Calculated properties

## AuAg2Br3 (space group Cmcm)
SevenNet-0 (machine-learned potential) results
remark: doubtful: it relaxed to a cell whose proportions differ from the given one's by over 8%
lowest q = 0 optical phonon frequency ν_opt (minus sign if imaginary): -33.23 1/cm

## ferroelectric orthorhombic ZrO2
HSE06@PBE results
calculated minimum direct band gap: 6.092 eV
measured: ZrO2 (monoclinic, P21/c): smallest direct gap = 5.3 eV (electron energy loss spectroscopy)

## ordered Rb1.5K0.5MnO3 (space group #193)
r2SCAN meta-GGA results
net magnetic moment μ: 0.50 μ_B/atom

## fcc Ir (space group #225), ε_biax = -0.75% in the (111) plane
LAK results
mean density of states in a window of roughly ±0.2 eV centred on EF: 0.878 states/eV per atom
average Fermi velocity: 8.154 10⁵ m/s
ΔE vs. the undeformed cell: 3.837 meV atom⁻¹
average in-plane stress (σxx + σyy)/2 (tensile > 0): -5.670 GPa

## Ni3Fe (space group #225)
GGA-PBE results
remark: doubtful: it includes the strain energy of another functional's geometry
E − E(R-3m): 35.39 meV atom⁻¹

## CdZnSe2 (space group P3m1)
PET-OMAD-S (machine-learned potential) results
shear modulus (VRH average): 19.70 GPa
aggregate Young's modulus Y (VRH): 52.83 GPa
stiffness matrix element C11: 80.06 GPa
stiffness matrix element C12: 43.54 GPa
stiffness matrix element C13: 37.78 GPa
stiffness matrix element C33: 100.9 GPa

## ordered Si0.5Ge0.25Sn0.25 (space group #8), [010]–[100] shear strain: +1.8%
GGA-PBEsol results
average distance from each atom to its closest neighbor: 2.433 Å
minimum first-shell coordination distance d_min of Ge: 2.393 Å
maximum first-shell bond length around germanium: 2.649 Å

## Ta6AgAl (space group #200), ε_biax = +1.5% in the (001) plane
GGA-PBEsol results
mean density of states in a window of roughly ±0.2 eV centred on EF: 1.383 states/eV per atom

## Nb2CSi (space group #59), at p = 12 GPa
GGA-PBE results
mean atomic volume: 13.4 A^3/atom

## Sn2ZrS3Se3 (space group #156)
PBE+D3(BJ) results
enthalpy of formation: -0.79 eV/atom

## CsCl-type MnNi
DFT-LDA results
remark: not the ground state
net magnetic moment μ: 0.00 μ_B/atom

## ordered In0.5Ga0.5As (space group #8), +2.4% [010] uniaxial strain
PET-OMat-S+D3(BJ) (machine-learned potential) results
mean atomic volume: 25.9 A^3/atom

## Sr2TiBiO6 (space group #225), keeping the Sr2AlBiO6 lattice
GGA-PBEsol results
mean density of states in a window of roughly ±0.2 eV centred on EF: 0.175 states/eV per atom

## Ba3Cd2Bi3 (space group #115)
GGA-PBE results
mean density of states in a window of roughly ±0.2 eV centred on EF: 0.363 states/eV per atom

## ordered In0.5Ga0.5Se (space group #186)
r2SCAN+rVV10 results
calculated minimum direct band gap: 0.794 eV

## CdS (space group P63mc)
MACE-MPA-0 (machine-learned potential) results
enthalpy of formation: -0.65 eV/atom
measured: CdS (hexagonal, P63mc): formation enthalpy = -161.9 kJ/mol, or -0.839 eV/atom

## NbReB (space group #69)
WC results
mean density of states in a window of roughly ±0.2 eV centred on EF: 0.665 states/eV per atom

## ordered In0.75Ga0.25Sb (space group #160)
r2SCAN meta-GGA results
mean atomic volume: 33.7 A^3/atom

## 1T-VCl2
PBE+D3(BJ) results
remark: not the ground state
shear modulus (VRH average): 15.47 GPa
aggregate Young's modulus Y (VRH): 39.15 GPa
stiffness matrix element C11: 82.70 GPa
stiffness matrix element C12: 22.70 GPa
stiffness matrix element C13: 12.53 GPa
stiffness matrix element C33: 27.84 GPa

## InGaAlAs3 (space group #44)
GGA-PBE results
mean atomic volume: 25.5 A^3/atom

## PdPb2 (space group #140), +3% [001] uniaxial strain
r2SCAN meta-GGA results
lattice parameter a: 6.873 Å
c-axis length: 6.084 Å
mass density: 12.04 g/cm³
average distance from each atom to its closest neighbor: 2.984 Å
minimum first-shell coordination distance d_min of Pb: 2.984 Å
maximum first-shell bond length around lead: 3.794 Å
measured: unstrained PdPb2 (CuAl2 type, I4/mcm): a = 6.849, c = 5.833 Å (X-ray diffraction)

## TaWC2 (space group #187)
GGA-PBEsol results
mass density: 13.06 g/cm³
average distance from each atom to its closest neighbor: 2.101 Å
lattice parameter a: 3.639 Å
c-axis length: 4.313 Å
average of the 5 shortest interatomic distances from the W site: 2.123 Å

## ordered SnZr0.5Ti0.5O3 (space group #123)
rSCAN results
remark: doubtful: it includes the strain energy of another functional's geometry
enthalpy of formation: -2.45 eV/atom

## Ba2ZrPbO6 (space group Fm-3m), +0.75% biaxial strain in the (111) plane
GGA-PBEsol results
electron effective mass: 0.37 m0

## ScCu3In2O6 (space group #12)
r2SCAN meta-GGA results
remark: doubtful
hole effective mass (harmonic mean over directions): 3.362 m0

## KBe2BO3F2 (space group R-3c)
GGA-PBEsol results
lowest q = 0 optical phonon frequency ν_opt (minus sign if imaginary): 53.19 1/cm
relative permittivity εr (electronic contribution, averaged over directions): 2.221
polarization-averaged long-wavelength refractive index: 1.490
birefringence Δn (ne − no): -0.092
measured: KBe2BO3F2 (R32): refractive index = 1.487 (at 400 nm, in the basal plane), size of the birefringence = 0.088 (at 400 nm, optically negative)

## ordered In0.5GaAl0.5S3 (space group #146)
HSE06@PBE results
calculated minimum direct band gap: 2.318 eV

## MoReTe4 (space group #187), at p = 1.5 GPa
PBE+D3(BJ) results
net magnetic moment μ: 0.05 μ_B/atom

## La2LuAlO6 (space group #12), +1.6% [001] uniaxial strain
r2SCAN meta-GGA results
mean atomic volume: 12.8 A^3/atom

## CaMg2 (space group P63/mmc)
r2SCAN meta-GGA results
mean atomic volume: 28.2 A^3/atom
measured: volume = 28.62 Å³/atom (diffraction)

## ordered Hf0.125Ti0.875Si0.875Ge0.125 (space group #6)
r2SCAN meta-GGA results
minimum first-shell coordination distance d_min of Ge: 2.467 Å
maximum first-shell bond length around germanium: 2.829 Å

## La2ScAlO6 (space group #14)
r2SCANh results
calculated energy gap: 5.93 eV